As measured, Ga3AlN4 (alloy, P63mc) has a band gap of 3.95 eV (film, 106 nm, 300 K, spectroscopic ellipsometry). Within PBE0@PBE, Ga3AlN4 (Cm) is found to have a calculated lowest direct bandgap of 4.378 eV.

When ZrO2 (tetragonal, P42/nmc) is measured, the smallest direct gap is 5.87 eV (film, nanostructure, 5 nm layers in Al2O3 nanolaminate, Al2O3 absorption subtracted, optical transmission and reflection). Within GW (G0W0 from PBE), tetragonal ZrO₂ is found to have a calculated lowest direct bandgap of 5.635 eV.

Within HSE06@PBE, a 2D sheet of MoSeTe (in-plane strain: +3%, biaxial) is found to have a calculated lowest direct bandgap of 1.548 eV.

Within r²SCAN+D4, In₄S₃Se₃ (P2/m, No. 10) ((001) biaxial strain, ε = +3%) is found to have a calculated lowest direct bandgap of 0.476 eV.

In the lab, ScNbO4 (monoclinic wolframite-type, P2/c) shows a band gap of 4.8 eV (powder, UV-vis diffuse reflectance). Within r2SCAN meta-GGA, ScNbO₄ (P2₁, No. 4) is found to have a calculated lowest direct bandgap of 3.153 eV.

GeSi₂O₆ (C2, No. 5) (-3% strain along [100], no Poisson relaxation) was studied in PBE0@PBE, where its calculated lowest direct bandgap equals 7.322 eV.

Within DFT (PBEsol), a 2D sheet of GeBiSbTe₄ (in-plane strain: +1%, biaxial) is found to have a calculated lowest direct bandgap of 0.561 eV.

When YTaO4 (C2/c) is measured, the optical gap is 5.0 eV (single crystal, absorption edge from Tauc plots of polarized transmittance). YTaO4 (P-4m2) was studied in DFT (PBE), where its calculated lowest direct bandgap equals 2.795 eV.

In experiments on Sb2SSe2 (alloy, Pnma), the band gap is 1.25 eV (nanostructure, optical absorption). Within PBE+D3, Sb₂SSe₂ (P3m1, No. 156) (at 3 GPa) is found to have a calculated lowest direct bandgap of 0.311 eV.

GeSi₃ (C2/m, No. 12) (at 2 GPa) was studied in HSE06@PBE, where its calculated lowest direct bandgap equals 1.424 eV.

SiGe (P3m1, No. 156) was studied in WC, where its calculated lowest direct bandgap equals 0.473 eV.

BaSrHfTiO₆ (Pmmm, No. 47) (+0.75% uniaxial deformation along [001]) was studied in DFT (PBEsol), where its calculated lowest direct bandgap equals 2.353 eV.

Within PBE0@PBE, thortveitite-type Mg₂P₂O₇ ((001) biaxial strain, ε = -1.6%) is found to have a calculated lowest direct bandgap of 8.544 eV.

Within HSE06@PBE, HfSiO₄ (P-6m2, No. 187) ((0001) biaxial strain, ε = -3%) is found to have a calculated lowest direct bandgap of 6.173 eV.

ZrGeSi2O8 (P3) (at 2 GPa) was studied in PBE0@PBE, where its calculated lowest direct bandgap equals 7.374 eV.

Within PBE+D3(BJ), Hf2ZrSe4Te2 (C2/m) (+4.5% biaxial strain in the (100) plane, other dimensions held) (remark: doubtful: the gap is so narrow that the bands may be crossed or inverted) is found to have a calculated lowest direct bandgap of 0.300 eV.

Within HSE06@PBE, AgBiSeCl₂ (Cmcm, No. 63) is found to have a calculated lowest direct bandgap of 2.162 eV.

LuAl₃O₆ (R3, No. 146) was studied in vdW-DF, where its calculated lowest direct bandgap equals 5.524 eV.

A sheet of AlPS4 (on the lattice of CrPS4) was studied in HSE06 hybrid DFT, where its calculated lowest direct bandgap equals 3.299 eV.

Within LAK, SiSn (Imm2, No. 44) (+2% uniaxial deformation along [100]) is found to have a calculated lowest direct bandgap of 0.282 eV.

Experiment gives unstrained CuI (F-43m) a band gap of 2.95 eV (298 K). gamma-CuI (F-43m) (-1.5% biaxial strain in the (111) plane) was studied in GFN1-xTB (tight binding), where its calculated lowest direct bandgap equals 2.677 eV.

PtZnO₂ (P4/nmm, No. 129) ((001) biaxial strain, ε = -2.25%) was studied in HSE06@PBE, where its calculated lowest direct bandgap equals 2.282 eV.

Cd₃ZnS₄ (P-43m, No. 215) ((001) biaxial strain, ε = +0.5%) was studied in HSE06@PBE, where its calculated lowest direct bandgap equals 2.286 eV.

MgZnSe2 (R3m) was studied in mBJ, where its calculated lowest direct bandgap equals 2.974 eV.